Calculated properties

When Li [Fm$\bar{3}$m] is calculated with MEAM (force field), the volume is 21.3 Å³ per atom. In the lab, it shows a volume of 21.35 Å³/atom (diffraction). We ran revTPSS on zinc-blende GaSb [F-43m] and found that its volume is 28.7 Å³ per atom. We ran PET-OMat-S (machine-learned potential) on N$_3$Sc$_2$Y [I4/mmm] (+0.8% isotropic strain within the (001) plane) and found that its volume is 12.8 Å³ per atom. When L12 Ni$_3$Pt is calculated with TPSS, the volume is 11.9 Å³ per atom.